First-principles data

| Compound | Symmetry | System | experiment | Method | Remark | Result |
|---|---|---|---|---|---|---|
| N1 Sc2 | R-3m | - | - | PET-OMat-S (machine-learned potential) | - | elastic Debye temperature 465.8 K |
| Au1 Ir1 V1 W1 | Pmmm | - | - | DFT (r2SCAN) | - | phonon-limited resistivity at 300 K 21.6 μΩ cm |
| zinc-blende ZnS | F-43m | - | volume = 19.84 Å³/atom (diffraction) | DFT (LDA) | - | volume 18.7 Å³/atom |
| Ge2 Si1 | Imma | - | - | HISS+SOC | - | theoretical band gap 1.15 eV |
| TiSn2S6 | P-31m | - | - | r2SCAN+D3(BJ) | - | theoretical band gap 0.33 eV |
| Nb2Sn | Cmmm | - | - | SevenNet-0 (machine-learned potential) | - | volume 19.5 Å³/atom |
| RbK3Na2As2 | P3m1 | -2% uniaxial strain along [11-20] | - | N12-SX | - | theoretical band gap 0.66 eV |
| Mg1 Se2 Te2 Zn3 | Pm | at the lattice parameters of CdZn3Se2Te2 | - | hybrid DFT (HSE06) | - | mean distance to the nearest neighbour 2.547 Å; mean distance from the Mg site to its 4 nearest neighbours 2.661 Å |
| Sc3FeRh2 | P4/mmm | - | - | hybrid DFT (HSE06) | - | net moment 0.22 μB/atom |
| Ba2 Bi1 Nb1 O6 | C2/m | - | Ba2 Bi1 Nb1 O6 (double perovskite, R-3): band gap = 2.8 eV (film, 300 K, UV-vis-NIR absorption) | HLE17 | - | theoretical band gap 2.58 eV |
| AgPO3 | C2/m | - | - | PET-OMAD-S (machine-learned potential) | doubtful: the cell is unstable against strain in DFT | shear modulus (Hill average) 65.55 GPa; Young's modulus (Hill average) 168.8 GPa; Poisson's ratio (Hill average) 0.287; longitudinal speed of sound in a polycrystal 6.213 km/s; transverse speed of sound in a polycrystal 3.394 km/s; elastic Debye temperature 508.2 K |
| Al1 Mg1 Pt2 | I4/mmm | - | - | MACE-MPA-0 (machine-learned potential) | - | lowest optical phonon at the zone centre (negative if imaginary) 75.92 cm⁻¹ |
| TaTiNbAu | P4mm | - | - | hybrid DFT (HSE06) | - | volume 17.4 Å³/atom |
| Ga1 Se3 Sn1 | P-31m | (0001)-plane biaxial strain: -0.75% | - | r2SCAN+D3(BJ) | - | strain normal to the (0001) plane 0.375 % |
| CaCdAsH | P63mc | - | - | PBEsol+D3(BJ)-ATM | - | lowest optical phonon at the zone centre (negative if imaginary) 64.04 cm⁻¹; mean electronic relative permittivity 9.684; long-wavelength refractive index (mean over directions) 3.112 |
| HfS3 | P21/m | +4.5% uniaxial strain along [010] | - | HSE06+D3 | - | volume 21.0 Å³/atom |
| Al1 Lu2 O6 Sn3 | C2/m | at the lattice parameters of Lu2ScSn3O6 | - | DFT (PBEsol) | - | density of states within about 0.4 eV of the Fermi level 0.133 states/eV per atom |
| Al1 H1 K1 Sb1 | R3m | - | - | DFT (PBEsol) | - | static permittivity 10.2 |
| CuAl2-type Ta2Ni | - | (001)-plane biaxial strain: -3% | - | DFT (r2SCAN) | without LO-TO splitting | top optical phonon 323 cm-1 |
| HgGeS | P3m1 | +2.4% biaxial strain in the (0001) plane, other dimensions held | - | r2SCAN+rVV10 | - | mean distance to the nearest neighbour 2.793 Å; shortest distance from Ge to its first shell of neighbours 2.429 Å; longest distance from Ge to its first shell of neighbours 2.429 Å |
| In6AlP4As3 | R3m | - | - | DFT (r2SCAN) | without LO-TO splitting | top optical phonon 368 cm-1 |
| Sc2AlN3 | C2/c | - | - | GW (G0W0 from HSE06) | - | theoretical band gap 1.77 eV |
| Ru2 Zn1 Zr1 | P4/mmm | - | - | BEEF-vdW | - | bulk modulus 173 GPa |
| HfIrCu | Cmcm | +1.6% biaxial strain in the (010) plane, other dimensions held | - | PET-OMat-S (machine-learned potential) | without LO-TO splitting | top optical phonon 218 cm-1 |
| Ge4 S1 Se3 | Pm | - | - | r2SCAN-L | doubtful: it includes the strain energy of another functional's geometry | energy of formation -0.24 eV/atom |
| TaNbMo4 | P-3m1 | - | - | HISS | - | density of states within about 0.2 eV of the Fermi level 0.436 states/eV per atom |
| Cd3 Ni2 | P-3m1 | - | - | PET-OMat-S (machine-learned potential) | - | energy of formation 0.06 eV/atom |
| Ga1 In2 P2 Sb1 | P1 | - | - | DFT (r2SCAN) | - | lattice constant a 4.197 Å; lattice constant b 5.975 Å; lattice constant c 7.303 Å; density 5.040 g/cm³; mean distance to the nearest neighbour 2.491 Å; mean distance from P to its 4 nearest neighbours 2.513 Å |
| Ti1 W3 | Pmm2 | at the lattice parameters of W3Mo | - | DFT (r2SCAN) | - | phonon-limited resistivity at 300 K 62.0 μΩ cm |
| Al1 Ge1 Ru2 | P4/mmm | - | - | hybrid DFT (HSE06) | - | energy of formation -0.69 eV/atom |
| Al4 Ba1 Pd2 Y1 | Amm2 | - | - | r2SCAN+SOC | - | volume 21.8 Å³/atom |
| Ga2 N4 Zn1 Zr1 | I-4 | - | - | SevenNet-0+D3(BJ) (machine-learned potential) | - | volume 12.7 Å³/atom |